DFT results

Cr2CoP3 [Pm, monoclinic] was studied in DFT (PBE), where its cell volume per atom equals 12.0 Å³/atom.
Within PBE+D3(BJ), Ga4Se3S [P3m1, trigonal] ((0001) in-plane biaxial strain of -1%) is found to have a harmonic mean of the directional hole effective masses of 0.281 mₑ, a strain-induced change in total energy of 1.976 meV per atom and a direction-averaged in-plane stress σip (positive for tension) of -1.211 GPa.
NaScHf2O6 [I-42m, tetragonal] (under 4 GPa) was studied in DFT (PBE), where its (V − V0)/V0 equals -2.263 %.
Within GW (G0W0 from PBE), BN [Fmm2, orthorhombic] is found to have a theoretical energy gap of 4.92 eV. In experiments on BN (h-BN, P63/mmc), the band gap is 5.97 eV (approximate).
Within EAM (force field), Co3Au3Al2 [Fmmm, orthorhombic] is found to have a cell volume per atom of 14.7 Å³/atom.
Ni2GeSi [P2_1/m, monoclinic] (+2.4% uniaxial deformation along [100]) was studied in LAK, where its near-Fermi-level density of states (DOS, window half-width ≈ 0.2 eV) equals 0.287 states/eV per atom.
Within SevenNet-0 (machine-learned potential), Zr3Sn [Fm-3m] (+3% uniaxial strain along [111]) is found to have a cell volume per atom of 22.5 Å³/atom. In experiments on unstrained Zr3Sn (Pm-3n), the volume is 22.31 Å³/atom (diffraction).
Within DFT (LDA), thortveitite-type In2Si2O7 ((100) in-plane biaxial strain of -1.5%) is found to have a unit-cell edge length a of 6.641 angstrom, a lattice parameter b of 8.431 angstrom, a c-axis lattice parameter of 4.634 angstrom, a crystallographic density Dx of 5.203 g/cm^3, an average nearest-neighbor distance of 1.711 angstrom and a shortest center-to-vertex distance in the In coordination polyhedron of 2.089 angstrom. Experimentally, In2Si2O7 (C2/m) has a = 6.626, b = 8.604, c = 4.707 Å (single crystal, 300 K, single-crystal X-ray diffraction, on the paper's own axes). Experimentally, unstrained In2Si2O7 (C2/m) has a density of 5112 kg/m³, or 5.112 g/cm³.
CuAu-I-type PdMn was studied in SevenNet-0 (machine-learned potential) (remark: not the ground state), where its cell volume per atom equals 15.3 Å³/atom. When it is measured, the volume is 14.84 Å³/atom (diffraction).
Within DFT (r2SCAN), K2HN [R3m, rhombohedral] is found to have a crystallographic density Dx of 1.885 g/cm^3, an average nearest-neighbor distance of 1.791 angstrom, a unit-cell edge length a of 4.873 angstrom, a c-axis lattice parameter of 11.98 angstrom and a mean radius of the first coordination shell around the potassium site of 3.001 angstrom.
HfMoO4 [Cmmm, orthorhombic] was studied in LAK, where its theoretical energy gap equals 0.00 eV.
La2AlInGeSi [Imm2] was studied in DFT (PBEsol), where its near-Fermi-level density of states (DOS, window half-width ≈ 0.2 eV) equals 0.274 states/eV per atom.
Cu12Sn2SiGe [Fmm2, orthorhombic] ((010) in-plane biaxial strain of -3%) was studied in DFT (r2SCAN), where its near-Fermi-level density of states (DOS, window half-width ≈ 0.4 eV) equals 0.243 states/eV per atom.
A sheet of GeSb2Se4 was studied in RPBE (remark: doubtful: the gap is so narrow that the bands may be crossed or inverted), where its theoretical direct band gap equals 0.408 eV.
rock-salt AgCl ([001]–[110] shear strain: +4.5%) was studied in DFT (PBEsol), where its strain-induced change in total energy equals 0.597 meV per atom and its stress in shear equals 0.212 GPa.
Within PET-OMat-S (machine-learned potential), NbRu4MoC6 [P-6m2, hexagonal] is found to have a K0 of 316 GPa.
Within DFT (PBE), CuAgO [F-43m, cubic] is found to have a heat of formation of 0.21 eV/atom.
ZrPtNi2Si4 [Pm, monoclinic] was studied in SevenNet-l3i5 (machine-learned potential) (remark: doubtful: it relaxed to a cell whose proportions differ from the given one's by over 8%), where its G_VRH equals 35.37 GPa and its VRH-averaged elastic modulus E equals 98.33 GPa.
H2TeO3 [P1, triclinic] was studied in PBEsol+D3, where its theoretical energy gap equals 3.32 eV.
A 2D sheet of Mo2SSe3 (in-plane εxx = εyy = +1.6%) was studied in DFT (PBEsol), where its theoretical direct band gap equals 1.446 eV.
TiSiN [I4_1md, tetragonal] ((001) biaxial strain, ε∥ = +1.6%, ε⊥ = 0) was studied in DFT (PBE), where its near-Fermi-level density of states (DOS, window half-width ≈ 0.2 eV) equals 0.553 states/eV per atom, its spin polarization near the Fermi level equals 14.46 %, its maximum atom-resolved spin moment equals 0.509 μB, its strain-induced change in total energy equals 5.373 meV per atom and its direction-averaged in-plane stress σip (positive for tension) equals 5.017 GPa.
ZrSi5N8 [Pm] (+1.5% biaxial strain in the (010) plane) was studied in HSE06@PBE, where its theoretical direct band gap equals 3.749 eV.
NaPbZrNbO6 [F-43m, cubic] was studied in DFT (PBE) (remark: doubtful), where its harmonic mean of the directional hole effective masses equals 1.680 mₑ.
Within DFT (PBE), Ni7Cu6Ge2 [Fd-3m, cubic] is found to have a net magnetization of 0.00 μB per atom.
PtSi [F-43m, cubic] was studied in DFT (PBE), where its cell volume per atom equals 20.1 Å³/atom. As measured, PtSi (Pnma) has a volume of 14.95 Å³/atom (diffraction).
HgMnTe2 [Cm] was studied in PBE+U, where its net magnetization equals 0.00 μB per atom.
A 2D sheet of TiS3 was studied in DFT (PBEsol), where its valence band maximum below the vacuum level equals 5.37 eV.
Within DFT (PBEsol), cristobalite-type BPO4 [I-4] (+0.75% biaxial strain in the (001) plane) (remark: without LO-TO splitting) is found to have a highest optical phonon frequency at Γ of 1101 1/cm.
Within PET-MAD-S 1.6 (machine-learned potential), TiW3 [P2/m, monoclinic] (+0.75% uniaxial deformation along [001]) is found to have a cell volume per atom of 16.0 Å³/atom.
In3AlO6 [R3, rhombohedral] (ε = +1.5% along [1-100], all other strain components zero) was studied in DFT (PBEsol), where its strain-induced change in total energy equals 2.273 meV per atom and its stress along the uniaxial loading direction (positive for tension) equals 4.604 GPa.
A 2D sheet of MoSe2 (uniaxial strain of -0.5% parallel to the shortest primitive vector) was studied in GFN1-xTB (tight binding) (remark: without LO-TO splitting), where its highest optical phonon frequency at Γ equals 303 1/cm.
Within DFT (LDA), a 2D sheet of CdTeMoO6 (uniaxial ΔL/L0 = -3% along the in-plane direction orthogonal to a shortest lattice vector) is found to have a valence band maximum below the vacuum level of 8.22 eV.